At the PBE level, RhAl [R3̄m, rhombohedral] shows a mean atomic volume of 13.5 A^3/atom.
According to PBE, AlB2-type NbB₂ has a mean atomic volume of 9.3 A^3/atom.
According to PBE+D3, zinc-blende CdO has a mean atomic volume of 16.9 A^3/atom. When CdO (Fm-3m) is measured, the volume is 12.94 Å³/atom (diffraction).
According to PET-OMAD-S (machine-learned potential), Cs2TeBr3Cl3 [Fmm2] has a mean atomic volume of 33.9 A^3/atom.
According to MACE-MPA-0 (machine-learned potential), SiGeAs2O [P21] has a mean atomic volume of 21.8 A^3/atom.
At the SevenNet-0+D3(BJ) (machine-learned potential) level, ordered InSe₀.₅S₀.₅ [P3̄m1, trigonal] shows a mean atomic volume of 28.0 A^3/atom.
At the PBEsol level, Y₄CaCdSe₈ [F4̄3m, cubic] shows a mean atomic volume of 28.8 A^3/atom.
At the PET-OMat-S+D3(BJ) (machine-learned potential) level, ordered In₀.₅Ga₀.₅S₀.₅Se₀.₅ [P3m1, trigonal] shows a mean atomic volume of 25.2 A^3/atom.
According to PET-OMAD-S (machine-learned potential), ordered In₀.₅Ga₀.₅Sb [P3m1, trigonal] has a mean atomic volume of 31.5 A^3/atom.
According to PBE+D3(BJ), Sb₃GaSe₄Te₂ [Cm, monoclinic] has a mean atomic volume of 26.6 A^3/atom.
According to r2SCAN, AlAg [P4/mmm, tetragonal] has a mean atomic volume of 16.4 A^3/atom. When AlAg (R-3m) is measured, the volume is 17.18 Å³/atom (diffraction).
At the PET-MAD-S 1.6 (machine-learned potential) level, AlIn₅P₂As₃Sb [P1, triclinic] shows a mean atomic volume of 27.5 A^3/atom.
At the r2SCAN level, Sc₅Ga₃O₁₂ [R3, rhombohedral] shows a mean atomic volume of 10.9 A^3/atom.
At the PBE level, rock-salt GaAs [Fm3̄m, cubic] shows a mean atomic volume of 19.7 A^3/atom. In the lab, GaAs (F-43m) shows a volume of 22.59 Å³/atom (diffraction).
At the MACE-MPA-0+D3(BJ) (machine-learned potential) level, LaSiGeTaO8 [I-4m2] shows a mean atomic volume of 12.3 A^3/atom.
According to BKS (force field), stishovite (SiO2) [P42/mnm] has a mean atomic volume of 7.6 A^3/atom. Measurements on it find a volume of 7.76 Å³/atom (diffraction).
According to PET-MAD-S 1.6 (machine-learned potential), La₄AgHgCu₂Sb₈ [I4̄2m, tetragonal] has a mean atomic volume of 26.1 A^3/atom.
At the PET-MAD-S 1.6 (machine-learned potential) level, ordered Al₀.₅Ga₀.₅P₀.₅As₀.₅ [Cm, monoclinic] shows a mean atomic volume of 21.6 A^3/atom.
According to PBE, ordered HfGe₀.₅Si₀.₅O₄ [Pm, monoclinic] has a mean atomic volume of 10.8 A^3/atom.
At the PBEsol level, 2H-GaSb shows a mean atomic volume of 28.5 A^3/atom.
According to PBEsol, Zn2SeTe [P3m1] has a mean atomic volume of 25.2 A^3/atom.
According to PET-MAD-S 1.6 (machine-learned potential), GaVC2 [P63mc] has a mean atomic volume of 12.0 A^3/atom.
At the PET-OMAD-S+D3(BJ) (machine-learned potential) level, ordered Sn₀.₅Ge₀.₅Bi₂Te₄ [Cm, monoclinic] shows a mean atomic volume of 30.2 A^3/atom.
According to PBEsol, Cu₆Br₂FI₃ [P31m, trigonal] has a mean atomic volume of 22.5 A^3/atom.
At the SevenNet-0 (machine-learned potential) level, W3Ge2Si4 [Fmm2] shows a mean atomic volume of 14.2 A^3/atom.
According to MACE-MPA-0 (machine-learned potential), ordered LiTa₀.₂₅Nb₀.₇₅O₃ [R3, rhombohedral] has a mean atomic volume of 11.1 A^3/atom.
According to PET-MAD-S 1.6 (machine-learned potential), ordered Ge₀.₂Si₀.₈C [Cm, monoclinic] has a mean atomic volume of 10.7 A^3/atom.
At the SevenNet-0 (machine-learned potential) level, LaC2 [Fmmm] shows a mean atomic volume of 17.1 A^3/atom. As measured, LaC2 (I4/mmm) has a volume of 16.95 Å³/atom (diffraction).
At the PBE level, ordered ZnS₀.₂₅Se₀.₅Te₀.₂₅ [P3m1, trigonal] shows a mean atomic volume of 24.1 A^3/atom.
According to PBE, LiAg [R3̄m, rhombohedral] has a mean atomic volume of 16.6 A^3/atom. In experiments on LiAg (Pm-3m), the volume is 15.90 Å³/atom (diffraction).
According to PBEsol, PtPdGeSi [P2₁/m, monoclinic] has a mean atomic volume of 15.4 A^3/atom.
According to MACE-MPA-0 (machine-learned potential), IrRhO₄ [Cmmm, orthorhombic] has a mean atomic volume of 11.0 A^3/atom.